Simulation summary

With PBEsol, we obtain for Cd2Mg4S5Se in R3m, No. 160 a static permittivity of 7.7.
Calculations on LiAlS2 in P3m1, No. 156 with PBEsol yield a static permittivity of 11.3.
Calculations on ScIn2AlN4 in C2/m, No. 12 with PBEsol yield a static permittivity of 41.3.
Calculations on ThNF in R-3m, No. 166 with r2SCAN yield a static permittivity of 18.7.
Calculations on NaAgCd4Ga2Se8 in Pm with PBEsol (remark: doubtful) yield a static permittivity of 10.6.
Calculations on body-centered tetragonal ZnO with r2SCAN (remark: doubtful) yield a static permittivity of 8.7. Experimentally, ZnO (wurtzite, P63mc) has a static permittivity of 8.5 (averaged).
Calculations on Zn3In2Se6 in R3, No. 146 with PBEsol (remark: doubtful) yield a static permittivity of 11.5.
With PBEsol, we obtain for BaSrBiI in R3m, No. 160 (remark: doubtful) a static permittivity of 14.3.
Calculations on Li2SrSe2 in P-3m1, No. 164 with r2SCAN yield a static permittivity of 8.9.
Calculations on LiNbO3-type MgSiO3 with PBEsol yield a static permittivity of 12.9. In the lab, MgSiO3 (enstatite, Pbca) shows a static permittivity of 8.23 (natural mineral).
Calculations on scheelite-type BaWO4 in I41/a, No. 88 (ε_biax = -2% in the (001) plane) with r2SCAN yield a static permittivity of 8.8. Measurements on unstrained BaWO4 (I41/a) find a static permittivity of 8.4 (powder, microwave permittivity measurement).
Calculations on Li2HfO3 in C2/m with PBEsol yield a static permittivity of 23.2.